Computed values

Task: estimate the DFT-PBEsol result for Au2VZr3 [Cm].
Answer: volume 18.9 Å³ per atom

Q: What does EAM (force field) give for FePd2 [Pnma]?
A: The volume is 13.8 Å³ per atom.

Task: estimate the TM result for CdPt2Sc [Fm-3m].
Answer: volume 17.1 Å³ per atom

Task: estimate the SevenNet-0 (machine-learned potential) result for ordered MgS0.125Se0.875 [P3m1].
Answer: volume 26.5 Å³ per atom

Task: estimate the r2SCAN+SOC result for Y2Ti6N [P-3m1].
Answer: volume 18.9 Å³ per atom

Q: What does r2SCAN+D3(BJ) give for Pd2GeSe6 [C2/m]?
A: The volume is 20.8 Å³ per atom.

Task: estimate the DFT-r2SCAN result for Nb4HfC5 [R-3m].
Answer: volume 11.5 Å³ per atom

Q: What does MACE-MPA-0 (machine-learned potential) give for Sn2AlPd9 [P4/mmm]?
A: The volume is 16.2 Å³ per atom.

Q: What does DFT-PBEsol give for In4Sn4Bi3Sb [P-43m]?
A: The volume is 32.3 Å³ per atom.

Task: estimate the PET-OMat-S (machine-learned potential) result for YAu [Cmcm].
Answer: volume 24.0 Å³ per atom
Experiment gives YAu (Pm-3m) a volume of 22.54 Å³/atom (diffraction).

Task: estimate the DFT-HSE06 result for Zn3Se2Te [I-4m2] ([100] axis strained uniaxially by +1%).
Answer: volume 25.1 Å³ per atom

Task: estimate the DFT-PBEsol result for Ge6Si3C [R3m] (+1.2% biaxial strain parallel to (0001)).
Answer: volume 20.1 Å³ per atom